First-principles data

orthorhombic Ca<sub>3</sub>Ga<sub>5</sub> [Cmcm] by r²SCAN, at 300 K with vibrations → r2SCAN volume at 300 K including vibrational effects 22.51 A^3/atom
MgCdZn2Te4 [I-42m] by r²SCAN+rVV10, at 300 K with vibrations → r2SCAN volume at 300 K including vibrational effects 31.18 A^3/atom
hexagonal Fe<sub>2</sub>W [P6<sub>3</sub>/mmc] by r²SCAN, at 300 K with vibrations → r2SCAN volume at 300 K including vibrational effects 12.97 A^3/atom
tetragonal Au<sub>2</sub>InRh [P4/mmm] by r²SCAN, at 300 K with vibrations → r2SCAN volume at 300 K including vibrational effects 17.25 A^3/atom
orthorhombic AsTeTi [Immm] by r²SCAN+rVV10, at 300 K with vibrations → r2SCAN volume at 300 K including vibrational effects 20.30 A^3/atom [measured: volume = 20.00 Å³/atom (153 K, diffraction)]
orthorhombic Al<sub>2</sub>SeTe<sub>2</sub> [Imm2] by r²SCAN+rVV10, at 300 K with vibrations → r2SCAN volume at 300 K including vibrational effects 30.07 A^3/atom
karrooite (MgO<sub>5</sub>Ti<sub>2</sub>) by r²SCAN, at 300 K with vibrations → r2SCAN volume at 300 K including vibrational effects 11.48 A^3/atom [measured: volume = 11.37 Å³/atom (diffraction)]
cubic Bi<sub>12</sub>O<sub>20</sub>Ti [I23] by r²SCAN, at 300 K with vibrations → r2SCAN volume at 300 K including vibrational effects 16.45 A^3/atom [measured: volume = 16.09 Å³/atom (293 K, diffraction)]
MgZrN2 [I41/amd] by r²SCAN, at 300 K with vibrations → r2SCAN volume at 300 K including vibrational effects 11.58 A^3/atom
rhombohedral H<sub>6</sub>K<sub>2</sub>O<sub>6</sub>Pb [R-3] by r²SCAN+rVV10, at 300 K with vibrations → r2SCAN volume at 300 K including vibrational effects 10.92 A^3/atom
cubic AuBiCa by r²SCAN, at 300 K with vibrations → r2SCAN volume at 300 K including vibrational effects 27.89 A^3/atom [measured: volume = 26.80 Å³/atom (diffraction)]
monoclinic AlNbO4 [C2/m] by r²SCAN, at 300 K with vibrations → r2SCAN volume at 300 K including vibrational effects 11.85 A^3/atom